ScGe (Cmcm) by linear response in r2SCAN → electron-phonon coupling strength from r²SCAN with any correction for spin-orbit interaction 0.27
beta1-ZnNi (P4/mmm) by DFT (r2SCAN) → net magnetic moment μ 0.00 μB/atom
PbMg2As2 (Pnma) by HSE06 with spin-orbit coupling → calculated band gap Eg 0.83 eV
Zr5C3N2 (I4/mmm) by DFT (r2SCAN) → net magnetic moment μ 0.00 μB/atom
LiYMgWN4 (I-4) by DFT (r2SCAN) → K0 78 GPa
AlGa2Ni3 (P-6m2), spin-orbit: if heavy by DFT (r2SCAN) → 300 K resistivity of 8-nm-wide square nanowires from r2SCAN, corrected for spin-orbit interaction where applicable 6.2 μΩ cm
Au2Cs (Immm) by r2SCAN+rVV10 → calculated band gap Eg 0.00 eV
pyrite-type SnO2 (Pa-3) by G0W0 with spin-orbit coupling → calculated band gap Eg 2.91 eV [experimental value: SnO2 (phase not stated): band gap 3.6 eV (bulk, approximate)]
LuS2 (C2/m) by vdW-DF3-opt2 → ΔHf -1.70 eV per atom
double perovskite WCaSr2O6(111) surface (P21/c) by DFT (r2SCAN) → γ_surf 1.17 J m-2
VCs3Se4 (Pnma) by DFT (r2SCAN) → volume 38.6 Å³/atom
ordered Cd0.5Zn0.5GeO3 (R3) by hybrid DFT (HSE06) → net magnetic moment μ 0.00 μB/atom
Al2Zr3SiN (Fd-3m) by DFT (r2SCAN) → modulus of rigidity 92 GPa, elastic modulus 229 GPa
Co3Ge2As (P-62m) by DFT (r2SCAN) → K0 163 GPa
Rh2Te (I4/mmm), spin-orbit: if heavy by derived from Eliashberg theory (on r2SCAN's linear response, with PBEsol's spin-orbit correction) → depairing current density Jd of the defect-free crystal 1 MA/cm²
hexagonal Al2BaO4 (P63) by hybrid DFT (HSE06) → calculated minimum direct band gap 5.85 eV [experimental value: optical gap 6.5 eV (roughly, at 10 K, by ultraviolet excitation spectroscopy, on a powder)]